DFT results

r²SCAN+U run on magnesium metavanadate in No. 21 finished: crystal density = 2.15 g/cm³
r²SCAN+rVV10 run on LiTlS2 in I-42d finished: net magnetization = 0.00 Bohr magnetons per atom
r²SCAN run on NaAl2F7 in Imma finished: heat of formation = -3.70 eV/atom
r²SCAN+D4 run on LiOH·H₂O in No. 36 finished: atomic volume = 7.4 Å³/atom; vs experimental value: LiH3O2 (C2/m): volume = 7.59 Å³/atom (diffraction)
r²SCAN run on Hf3Mn2Si3 in P63/mcm finished: atomic volume = 16.1 Å³/atom
r²SCAN+D4 run on SbONCl₈ in No. 1 finished: crystal density = 2.39 g/cm³, formation energy with respect to competing phases = 11 meV atom⁻¹
r²SCAN run on KZnP₃O₉ in No. 146 finished: heat of formation = -2.21 eV/atom
DFT (HSE06) run on Co₃F₈ in No. 12, start: HSE06 finished: bandgap of the HSE06 calculation used as input to G0W0 = 2.15 eV